Computed values

As measured, LaSe (Fm-3m) has a volume of 27.60 Å³/atom (diffraction). Within MACE-MPA-0 (a learned potential that was trained on PBE), at its own relaxed structure and not DFT's, rock-salt LaSe [Fm-3m] is found to have an atomic volume of 28.4 Å³/atom.